Computed values

SrAgAuSiTe3Se (P1) | GGA-PBEsol | harmonic mean of the directional hole effective masses 0.331 m₀ | Hill shear modulus 8.16 GPa | Young's modulus E in the Hill approximation 22.24 GPa | highest phonon frequency at q = 0 for the cell used in the calculation 388.2 cm^-1 | Poisson's ratio ν$_H$ in the Hill approximation 0.362 | longitudinal sound speed in the polycrystalline material 2.426 km/s
Sn2TiO4 (P42/mbc), Rh substituting for Ti, 1 in 4 | SevenNet-l3i5+D3(BJ) (machine-learned potential) | substitutional energy 6.6 eV
LuPd$_2$Si$_2$ (I4/mmm, #139), neutral Pd interstitial (Pd$_{\mathrm{i}}$), 25-atom cell | HISS | density of electronic states g(E) within roughly 0.4 eV on either side of the Fermi level 0.335 states/eV per atom
(110) Pd$_4$Te surface (P$\bar{4}$2$_1$c, #114), 15.2 Å film | HISS | vacuum work function 5.0 eV
BaPdSeS (P21/m) | AM05 (remark: doubtful: the gap is so narrow that the bands may be inverted) | harmonic mean of the directional hole effective masses 1.406 m₀
(010) Ag$_2$HgGeS$_3$Te surface (Cm, #8), 12.0 Å film | HISS | electron affinity 4.5 eV
(110) Mg$_4$ZnGa surface (P4/mmm, #123), 6.9 Å film | vdW-DF-C09 (remark: doubtful: it includes the strain energy of another functional's geometry) | surface energy γ 1.0 J/m^2
RhBO$_3$ (R$\bar{3}$c, #167), Ru incorporated on the Rh sublattice (Ru$_{\mathrm{Rh}}$), 1 in 8 | r²SCAN | unit cell dimension a 4.659 angstrom | cell length c 14.46 angstrom | mean dopant–neighbour distance over the 6 closest atoms 2.041 angstrom | relative change in mean atomic volume 0.250 %
monoclinic Mo₂ReS₅Te (Cm), freestanding sheet, 1L | vdW-DF-C09 (remark: doubtful: it includes the strain energy of another functional's geometry) | formation energy from the elements -0.7 eV atom⁻¹
osmium disilicide (Cmce, #64) | r²SCANh | theoretical widest band gap in the vicinity of the Fermi level 1.603 eV | theoretical electronic gap between occupied and empty levels 1.603 eV [experiment: band gap = 1.4 eV (thermal activation of high-temperature resistivity)]
Ba$_2$Zn$_6$Sn$_3$ (P31m, #157), neutral vacancy on the Zn sublattice (V$_{\mathrm{Zn}}$) (7-fold site), 33-atom cell | GGA-PBEsol | mean radial shift ⟨Δr⟩ of the defect's first neighbours (negative if inward) -0.024 angstrom | largest displacement of a host atom 0.247 angstrom
Ca$_5$Sn$_3$H (Fmmm, #69), Cd incorporated on the Ca sublattice (Cd$_{\mathrm{Ca}}$) (4-fold site), 1 in 20 | r²SCAN | unit cell dimension a 11.33 angstrom | cell parameter along the b axis 11.33 angstrom | cell length c 15.29 angstrom | mean dopant–neighbour distance over the 4 closest atoms 3.030 angstrom | relative change in mean atomic volume -1.447 %
(110) Cs$_3$BP$_2$ surface (C2/c, #15), 13.2 Å film | LDA | theoretical smallest direct gap 1.479 eV
Co$_3$Pd$_2$ (P$\bar{6}$m2, #187) | MACE-MPA-0 (machine-learned potential) | Hill shear modulus 68.31 GPa | Young's modulus E in the Hill approximation 181.8 GPa | elastic tensor component C$_{11}$ 287.6 GPa | elastic tensor component C$_{12}$ 145.7 GPa | elastic tensor component C$_{13}$ 106.2 GPa | elastic tensor component C$_{33}$ 321.0 GPa
CoAuSn$_6$ (R$\bar{3}$, #148), Fe incorporated on the Co sublattice (Fe$_{\mathrm{Co}}$), 1 in 4 | HSE | substitutional energy 0.3 eV
C15 ZrCo2 (Fd-3m) | MS-B86bl | density of electronic states g(E) within roughly 0.4 eV on either side of the Fermi level 1.211 states/eV per atom
(100) SrCuZn$_2$Ga surface (Imm2, #44), 8.5 Å film | GGA-PBEsol | density of electronic states g(E) within roughly 0.2 eV on either side of the Fermi level 0.556 states/eV per atom
InAl5As6 (C2), neutral In vacancy, 48-atom cell | HISS | theoretical widest band gap in the vicinity of the Fermi level 1.138 eV | theoretical electronic gap between occupied and empty levels 0.890 eV | net spin magnetic moment per cell 3 μ_B | largest single-site spin moment (m$_{max}$) 0.347 μ_B
In3Ga2Al3N8 (Cmm2), Ge substituting for Ga (site 2 of 2), 1 in 4 | HSE | theoretical widest band gap in the vicinity of the Fermi level 1.901 eV | theoretical electronic gap between occupied and empty levels 0.000 eV
TaRh$_2$Al (I4/mmm, #139) | WC | density of electronic states g(E) within roughly 0.4 eV on either side of the Fermi level 0.480 states/eV per atom
PtBi$_2$Se (R$\bar{3}$m, #166), Te incorporated on the Se sublattice (Te$_{\mathrm{Se}}$), 1 in 7 | HSE | substitutional energy 0.2 eV
TiNbVIr (F$\bar{4}$3m, #216) | r²SCAN | theoretical bandgap energy 0.0 eV
Ca$_4$IrO$_6$ (R$\bar{3}$c, #167), Hf incorporated on the Ca sublattice (Hf$_{\mathrm{Ca}}$) (6-fold site), 1 in 16 | LDA | net spin magnetic moment per cell 1.999 μ_B | largest single-site spin moment (m$_{max}$) 0.465 μ_B
(100) SrRh$_2$Zn$_2$ surface (I4/mmm, #139), 6.4 Å film | GGA-PBEsol | theoretical bandgap energy 0.0 eV